Computed values

SCAN predicts that α-MnS has a ΔHf of -0.99 eV atom⁻¹. Measurements on it find a formation enthalpy of -49 kcal/mol (alabandite, 298 K). MS2 predicts that L12 Pd3Lu has a mean atomic volume of 16.4 A^3/atom. Experiment gives Pd3Lu (Pm-3m) a volume of 16.35 Å³/atom (diffraction). PBE0 gives high-temperature Ru2Ge3 a lattice parameter along the a axis of 5.705 angstrom and a unit-cell parameter c of 9.227 angstrom. When Ru2Ge3 (P-4c2) is measured, a = 5.67, c = 9.184 Å (diffraction). r²SCAN+D3 gives tetragonal Fe14Y2B in P4_2/mnm, no. 136 a total magnetic moment per atom of 1.94 μB/atom. In the lab, Fe14Y2B (P42/mnm) shows a saturation moment per atom of 1.85 μB (tetragonal, 4.2 K). PBE0 gives monazite CePO4 a calculated minimum direct band gap of 5.47 eV. revPBE predicts that orthorhombic I (remark: it relaxed far from the starting structure) has a mean atomic volume of 76.6 A^3/atom. As measured, it has a volume of 42.63 Å³/atom (diffraction). LAK predicts that CdI2-type MnI2 has a mean atomic volume of 36.2 A^3/atom. BEEF-vdW predicts that cubic Mo in Im-3m, no. 229 has a polycrystalline shear modulus G of 119 GPa, an orientation-averaged Young's modulus of 310 GPa, a ν (polycrystalline) of 0.299, a C11 of 456 GPa, a C12 of 157 GPa and a C13 of 157 GPa. Experiment gives it a shear modulus of 125.6 GPa (bcc, polycrystal, 293 K), a Young's modulus of 343 GPa (single crystal or bulk), a Poisson's ratio of 0.32, a C11 of 460 GPa (bcc) and a C12 of 163 GPa (body-centered cubic, quoted earlier experiment). HSE06 predicts that monoclinic OsO4 in C2/c, no. 15 has a calculated minimum direct band gap of 5.19 eV. HSEsol gives orthorhombic Sr4V2O21Se6 in Fdd2, no. 43 a ΔHf of -1.87 eV atom⁻¹. RPBE gives Cs2CO3 in P21/c a mean atomic volume of 25.0 A^3/atom. Measurements on Cs2CO3 (P21/c) find a volume of 21.21 Å³/atom (diffraction). optB86b-vdW gives NaCl-type CsF a bulk modulus K of 27 GPa. In the lab, it shows a bulk modulus of 23.89 GPa (NaCl structure, 298 K, from single-crystal elastic constants).